Calculated properties

Formula, Space group, Method, Result, measured
CaZnOS (calcium zinc oxysulfide), R3m, r²SCANh, calculated minimum direct band gap 3.91 eV; crystal density 3.67 g/cm3; energy relative to competing phases 20 meV per atom, "CaZnOS (P63mc): band gap = 3.7 eV (experimental value quoted from Sambrook et al. 2007); CaZnOS (hexagonal, P63mc): density = 3.66 g/cm³ (calculated from lattice parameters)"
AgNbO₃ (silver metaniobate), Cmcm, DFT-HSE06, calculated minimum direct band gap 2.42 eV, "AgNbO3 (Pbcm): band gap = 2.8 eV (polycrystal, UV-vis absorption)"